First-principles data

Q: What does HSE06 give for Ag2WO4 (Pnn2, No. 34)?
A: The highest zone-center phonon frequency with LO-TO splitting is 927 cm⁻¹.

Q: What does HSE06 give for Zr2InC MAX phase?
A: The mean atomic volume is 18.2 Å^3/atom.

Q: What does r2SCAN give for TmPt3 (Pm-3m) (remark: 4f moments left out)?
A: The net spin moment is 0.00 Bohr magnetons per atom.

Q: What does optB88-vdW give for skutterudite CeFe4P12?
A: The bulk modulus B0 is 153 GPa.
Experiment gives it a bulk modulus of 162 GPa (filled skutterudite, high-pressure X-ray diffraction).

Task: estimate the r2SCAN0 result for antifluorite Na2O.
Answer: theoretical E_gap 4.65 eV

Task: estimate the MACE-MPA-0 (a learned potential that was trained on PBE), at its own relaxed structure and not DFT's result for 1T-SnSe2 (P-3m1, No. 164).
Answer: ΔHf -0.36 eV/atom
As measured, it has a formation enthalpy of -124.7 kJ/mol (298 K).

Task: estimate the vdW-DF-cx result for MnSn2 (I4/mcm, No. 140).
Answer: net spin moment 0.70 Bohr magnetons per atom

Task: estimate the AM05 result for In2Te3 (Imm2).
Answer: lattice parameter a 4.395 angstrom, unit-cell edge length b 13.203 angstrom and lattice constant c 6.274 angstrom

Task: estimate the vdW-DF-cx result for HfAu (P4/nmm, No. 129).
Answer: mean atomic volume 18.9 Å^3/atom

Q: What does PBE+D3 give for NaYTe4O10 (P42/nbc, No. 133)?
A: The mean atomic volume is 16.9 Å^3/atom.
In experiments on it, the volume is 16.82 Å³/atom (298 K, diffraction).

Task: estimate the PBE0 result for Ba5Nb4O15 (P-3m1).
Answer: theoretical E_gap 5.01 eV
When it is measured, the band gap is 3.85 eV (layered perovskite).

Task: estimate the revPBE result for C40 VSi2 (P6422).
Answer: ΔHf -0.46 eV/atom
Experiment gives VSi2 (P6422) a formation enthalpy of -30 kcal/mol (298 K).

Q: What does MS2 give for tetragonal zircon BiVO4 (I41/amd, No. 141)?
A: The ΔHf is -2.00 eV/atom.

Q: What does PBE0 give for cubic Mg2Ge?
A: The theoretical E_gap is 1.11 eV.
As measured, it has a band gap of 0.57 eV (CaF2 type, indirect, optical).

Task: estimate the B3LYP result for YAuGe (P63mc, No. 186).
Answer: mean atomic volume 21.8 Å^3/atom
In the lab, YAuGe (P63mc) shows a volume of 20.52 Å³/atom (diffraction).

Task: estimate the AM05 result for demicheleite-(Br) (BiSBr) (Pnma, No. 62) (remark: it relaxed far from the starting structure).
Answer: mean atomic volume 30.8 Å^3/atom
As measured, it has a volume of 26.00 Å³/atom (diffraction).

Q: What does MS2 give for MgCr2O4 (Fd-3m, No. 227)?
A: The ΔHf is -2.54 eV/atom.
Measurements on MgCr2O4 (Fd-3m) find a formation enthalpy of -1778 kJ/mol (298 K).

Task: estimate the vdW-DF2 result for fcc Pb.
Answer: lattice parameter a 5.238 angstrom
In experiments on it, a = 4.95 Å (polycrystal, 298 K, X-ray powder diffraction).

Task: estimate the r2SCAN+U, harmonic result for layered LiCoO2 (R-3m, No. 166).
Answer: highest zone-center phonon frequency with LO-TO splitting 712 cm⁻¹

Task: estimate the revPBE+D3 result for A15 Ti3Ir.
Answer: Ti spin moment 0.00 Bohr magnetons

Q: What does PBEsol give for La5Si3 (I4/mcm)?
A: The La spin moment is 0.00 Bohr magnetons.

Q: What does BEEF-vdW give for NaI (Fm-3m)?
A: The lattice parameter a is 6.537 angstrom.
In the lab, NaI (Fm-3m) shows a = 6.46 Å (rock-salt (B1), 298 K).

Task: estimate the PBE0 result for antifluorite K2S (structure relaxed with r2SCAN+rVV10).
Answer: theoretical minimum vertical gap between the valence and conduction bands 4.27 eV

Task: estimate the OFR2 result for tellurobismuthite (Bi2Te3).
Answer: bulk modulus B0 22 GPa
As measured, it has a bulk modulus of 37.4 GPa (at room temperature).